Computed values

BaSnO2S [P4/mmm]
functional: PBE
remark: doubtful
average DOS within approximately ±0.2 eV of the Fermi level: 0.093 states/eV per atom

ordered NbAs₀.₅P₀.₅ [#44], (001) biaxial strain, ε = -0.75%
functional: PBEsol
average DOS within approximately ±0.2 eV of the Fermi level: 0.173 states/eV per atom
strain energy: 2.054 meV atom⁻¹
mean in-plane normal stress in the tension-positive convention: -2.613 GPa

B2 Mo₀.₅W₀.₅
functional: PET-OMat-S (machine-learned potential)
K0: 273 GPa

Co₂HfSi₂ [#139], (001) biaxial strain, ε = +1.6%
functional: r2SCAN
average DOS within approximately ±0.2 eV of the Fermi level: 0.512 states/eV per atom

Zn7S6Se [R3m]
functional: PBE
mean atomic volume: 21 Å3/atom

ZnSiCl6 [R-3]
functional: PBEsol+D3
remark: doubtful
harmonic mean of the directional hole effective masses: 2.231 m_e

PbMgO₂ [#129]
functional: PBE
elastic constant C13: 11.69 GPa
elastic constant C33: 30.56 GPa
elastic constant C44: 6.31 GPa
Poisson's ratio from the Hill-averaged bulk and shear moduli: 0.242

zinc-blende CuBr, uniaxial strain ∥ [111]: +2%
functional: PET-OMAD-S (machine-learned potential)
mean atomic volume: 22 Å3/atom
measured: unstrained CuBr (F-43m): volume = 23.03 Å³/atom (diffraction)